With r²SCAN, we obtain for BaSiF6 in R-3 an onset of strong absorption (10 per μm) of 9.471 eV, a reflectance at 589 nm of 3.485 %, a refractive index at 589 nm of 1.459, an extinction coefficient at 589 nm of 0.000, a refractive index at 193 nm of 1.538 and an extinction coefficient at 193 nm of 0.000.
Calculations on orthorhombic YLa3Mg2O8 in Amm2, no. 38 with DD-r2SCANH yield an onset of strong absorption (10 per μm) of 6.725 eV, a reflectance at 589 nm of 12.04 %, a refractive index at 589 nm of 2.063, an extinction coefficient at 589 nm of 0.000, a refractive index at 193 nm of 2.688 and an extinction coefficient at 193 nm of 0.036.
Calculations on Na2BeGeP2 in P3m1 (on the lattice of Na2BeGeAs2) with DFT-LDA yield an onset of strong absorption (10 per μm) of 1.730 eV, a reflectance at 589 nm of 41.84 %, a refractive index at 589 nm of 4.349, an extinction coefficient at 589 nm of 1.139, a refractive index at 193 nm of 1.273 and an extinction coefficient at 193 nm of 2.336.
With r²SCAN, we obtain for tetragonal ordered Si0.5Ge0.5 in P-4m2, no. 115 (under biaxial strain of +1.5% in the (100) plane, other dimensions fixed) an onset of strong absorption (10 per μm) of 2.074 eV, a reflectance at 589 nm of 44.23 %, a refractive index at 589 nm of 4.909, an extinction coefficient at 589 nm of 0.541, a refractive index at 193 nm of 0.918 and an extinction coefficient at 193 nm of 2.712.
Calculations on tetragonal SNF in P-42_1c, no. 114 with rev-vdW-DF2 yield an onset of strong absorption (10 per μm) of 4.062 eV, a reflectance at 589 nm of 12.19 %, a refractive index at 589 nm of 2.073, an extinction coefficient at 589 nm of 0.000, a refractive index at 193 nm of 1.893 and an extinction coefficient at 193 nm of 0.579.
Calculations on HfSn2PtS8 in P3m1 (+3.6% biaxial strain in the (0001) plane) with GW (G0W0@HSE06) yield an onset of strong absorption (10 per μm) of 2.314 eV, a reflectance at 589 nm of 30.23 %, a refractive index at 589 nm of 3.441, an extinction coefficient at 589 nm of 0.066, a refractive index at 193 nm of 2.637 and an extinction coefficient at 193 nm of 1.872.
With Hartree-Fock, we obtain for monoclinic ordered RbTe0.75Se0.25 in Pm, no. 6 an onset of strong absorption (10 per μm) of 7.886 eV, a reflectance at 589 nm of 7.390 %, a refractive index at 589 nm of 1.747, an extinction coefficient at 589 nm of 0.000, a refractive index at 193 nm of 2.007 and an extinction coefficient at 193 nm of 0.000.
With HSEsol, we obtain for tetragonal ZnTl2F4 in I4/mmm, no. 139 (-1% isotropic strain within the (001) plane) an onset of strong absorption (10 per μm) of 4.941 eV, a reflectance at 589 nm of 9.142 %, a refractive index at 589 nm of 1.867, an extinction coefficient at 589 nm of 0.000, a refractive index at 193 nm of 1.882 and an extinction coefficient at 193 nm of 1.139.
With GGA-PBEsol, we obtain for rhombohedral SnMnAgTlI6 in R3, no. 146 an onset of strong absorption (10 per μm) of 1.915 eV, a reflectance at 589 nm of 34.05 %, a refractive index at 589 nm of 3.553, an extinction coefficient at 589 nm of 0.906, a refractive index at 193 nm of 1.607 and an extinction coefficient at 193 nm of 1.523.
Calculations on Hf4ZrTiN4O6 in Cm with M06-2X yield an onset of strong absorption (10 per μm) of 6.763 eV, a reflectance at 589 nm of 11.43 %, a refractive index at 589 nm of 2.022, an extinction coefficient at 589 nm of 0.000, a refractive index at 193 nm of 2.504 and an extinction coefficient at 193 nm of 0.000.
Calculations on monoclinic K2MgSiTeSe3 in Cm, no. 8 (lattice parameters set to MgTl2SiTeSe3 values) with AK13 yield an onset of strong absorption (10 per μm) of 4.040 eV, a reflectance at 589 nm of 13.85 %, a refractive index at 589 nm of 2.186, an extinction coefficient at 589 nm of 0.000, a refractive index at 193 nm of 2.251 and an extinction coefficient at 193 nm of 1.481.
Calculations on monoclinic Na2Se5 in C2/m, no. 12 (strained +2.25% in shear between [001] and [010]) with MN15-L yield an onset of strong absorption (10 per μm) of 1.744 eV, a reflectance at 589 nm of 39.00 %, a refractive index at 589 nm of 4.068, an extinction coefficient at 589 nm of 0.996, a refractive index at 193 nm of 1.492 and an extinction coefficient at 193 nm of 1.398.
With r²SCAN, we obtain for LiICl2 in P63/mmc (at 0.5 GPa) an onset of strong absorption (10 per μm) of 3.545 eV, a reflectance at 589 nm of 14.54 %, a refractive index at 589 nm of 2.232, an extinction coefficient at 589 nm of 0.036, a refractive index at 193 nm of 1.536 and an extinction coefficient at 193 nm of 0.508.
With HSE, we obtain for Ca3NiMnO6 in R-3c (-3.6% biaxial strain in the (11-20) plane) (remark: not the ground state) an onset of strong absorption (10 per μm) of 4.881 eV, a reflectance at 589 nm of 12.29 %, a refractive index at 589 nm of 2.080, an extinction coefficient at 589 nm of 0.000, a refractive index at 193 nm of 2.172 and an extinction coefficient at 193 nm of 0.829.
With HSE, we obtain for Zn2In2As2SeS in Pm (+2.25% shear strain between [100] and [010]) an onset of strong absorption (10 per μm) of 2.726 eV, a reflectance at 589 nm of 25.85 %, a refractive index at 589 nm of 3.056, an extinction coefficient at 589 nm of 0.185, a refractive index at 193 nm of 1.941 and an extinction coefficient at 193 nm of 2.344.
With HSEsol, we obtain for RbVBr6 in F-43m an onset of strong absorption (10 per μm) of 1.732 eV, a reflectance at 589 nm of 45.52 %, a refractive index at 589 nm of 2.314, an extinction coefficient at 589 nm of 2.451, a refractive index at 193 nm of 0.911 and an extinction coefficient at 193 nm of 0.851.
Calculations on monoclinic CaSF6 in C2/m, no. 12 with GGA-PBEsol yield an onset of strong absorption (10 per μm) of 4.078 eV, a reflectance at 589 nm of 7.976 %, a refractive index at 589 nm of 1.787, an extinction coefficient at 589 nm of 0.000, a refractive index at 193 nm of 1.990 and an extinction coefficient at 193 nm of 0.185.
Calculations on triclinic Zn2As2O7 in P-1, no. 2 with r²SCAN yield an onset of strong absorption (10 per μm) of 4.613 eV, a reflectance at 589 nm of 9.963 %, a refractive index at 589 nm of 1.923, an extinction coefficient at 589 nm of 0.000, a refractive index at 193 nm of 2.000 and an extinction coefficient at 193 nm of 0.619.
With HSE, we obtain for CdSnO3 in R-3c (+2% biaxial strain in the (0001) plane) an onset of strong absorption (10 per μm) of 3.649 eV, a reflectance at 589 nm of 12.66 %, a refractive index at 589 nm of 2.104, an extinction coefficient at 589 nm of 0.000, a refractive index at 193 nm of 2.238 and an extinction coefficient at 193 nm of 0.503.
Calculations on rhombohedral CsBrF6 in R-3m, no. 166 (lattice parameters set to CsClF6 values) with SCAN0 yield an onset of strong absorption (10 per μm) of 6.189 eV, a reflectance at 589 nm of 6.117 %, a refractive index at 589 nm of 1.657, an extinction coefficient at 589 nm of 0.000, a refractive index at 193 nm of 3.015 and an extinction coefficient at 193 nm of 1.144.
Calculations on wolframite-type NbInO4 (+1.5% strain along [010], no Poisson relaxation) with HSE yield an onset of strong absorption (10 per μm) of 5.163 eV, a reflectance at 589 nm of 13.51 %, a refractive index at 589 nm of 2.162, an extinction coefficient at 589 nm of 0.000, a refractive index at 193 nm of 2.535 and an extinction coefficient at 193 nm of 1.463.
With HSE, we obtain for cubic ZnSe in I-43m, no. 217 an onset of strong absorption (10 per μm) of 3.765 eV, a reflectance at 589 nm of 16.53 %, a refractive index at 589 nm of 2.370, an extinction coefficient at 589 nm of 0.000, a refractive index at 193 nm of 2.776 and an extinction coefficient at 193 nm of 1.708. When ZnSe (F-43m) is measured, the refractive index is 2.4 (mean value).
With GGA-PBEsol, we obtain for chalcopyrite SnZnP2 (-2% isotropic strain within the (001) plane) an onset of strong absorption (10 per μm) of 1.785 eV, a reflectance at 589 nm of 41.55 %, a refractive index at 589 nm of 4.234, an extinction coefficient at 589 nm of 1.257, a refractive index at 193 nm of 1.266 and an extinction coefficient at 193 nm of 2.566.
With evGW0@PBEsol, we obtain for BaPb2Te3 in P-3m1 (-1% biaxial strain in the (0001) plane) an onset of strong absorption (10 per μm) of 2.332 eV, a reflectance at 589 nm of 40.29 %, a refractive index at 589 nm of 4.473, an extinction coefficient at 589 nm of 0.100, a refractive index at 193 nm of 1.011 and an extinction coefficient at 193 nm of 1.168.
Calculations on Ca5Bi2O2 in P4/mmm (+1.2% biaxial strain in the (001) plane) with HSE yield an onset of strong absorption (10 per μm) of 2.252 eV, a reflectance at 589 nm of 27.43 %, a refractive index at 589 nm of 3.158, an extinction coefficient at 589 nm of 0.342, a refractive index at 193 nm of 0.963 and an extinction coefficient at 193 nm of 1.747.
With r²SCAN, we obtain for monoclinic K2RbFrCl4 in P2/m, no. 10 (lattice parameters set to CsRbK2Cl4 values) an onset of strong absorption (10 per μm) of 6.356 eV, a reflectance at 589 nm of 5.472 %, a refractive index at 589 nm of 1.611, an extinction coefficient at 589 nm of 0.000, a refractive index at 193 nm of 1.970 and an extinction coefficient at 193 nm of 0.171.
With GGA-PBEsol, we obtain for rhombohedral TiMgO3 in R-3c, no. 167 an onset of strong absorption (10 per μm) of 2.838 eV, a reflectance at 589 nm of 20.36 %, a refractive index at 589 nm of 2.645, an extinction coefficient at 589 nm of 0.000, a refractive index at 193 nm of 1.937 and an extinction coefficient at 193 nm of 1.157. Measurements on TiMgO3 (geikielite (hexagonal), R-3) find a refractive index of 2.19 (mean index).
With v2-sregTM, we obtain for 4H-ZnS (+1% isotropic strain within the (11-20) plane) an onset of strong absorption (10 per μm) of 3.764 eV, a reflectance at 589 nm of 20.26 %, a refractive index at 589 nm of 2.637, an extinction coefficient at 589 nm of 0.002, a refractive index at 193 nm of 2.333 and an extinction coefficient at 193 nm of 2.100. In the lab, unstrained ZnS (F-43m) shows a refractive index of 2.37 (at 589 nm).
With RS-DDH, we obtain for tetragonal In2Ca3O6 in I4/mmm, no. 139 (at a pressure of 3 GPa) an onset of strong absorption (10 per μm) of 4.779 eV, a reflectance at 589 nm of 8.963 %, a refractive index at 589 nm of 1.855, an extinction coefficient at 589 nm of 0.000, a refractive index at 193 nm of 2.156 and an extinction coefficient at 193 nm of 0.254.
Calculations on cubic perovskite CdKF3 with r2SCAN+rVV10 yield an onset of strong absorption (10 per μm) of 5.969 eV, a reflectance at 589 nm of 3.717 %, a refractive index at 589 nm of 1.478, an extinction coefficient at 589 nm of 0.000, a refractive index at 193 nm of 1.740 and an extinction coefficient at 193 nm of 0.277. When CdKF3 (Pnma) is measured, the refractive index is 1.46 (at 589 nm).
Calculations on trirutile VTa2O6 with r²SCAN (remark: not the ground state) yield an onset of strong absorption (10 per μm) of 1.090 eV, a reflectance at 589 nm of 13.60 %, a refractive index at 589 nm of 1.801 and a refractive index at 193 nm of 2.204.
With HSE, we obtain for monoclinic VGaO4 in P2/c, no. 13 (lattice parameters set to GaTaO4 values) an onset of strong absorption (10 per μm) of 3.121 eV, a reflectance at 589 nm of 21.94 %, a refractive index at 589 nm of 2.762, an extinction coefficient at 589 nm of 0.000, a refractive index at 193 nm of 1.991 and an extinction coefficient at 193 nm of 1.270.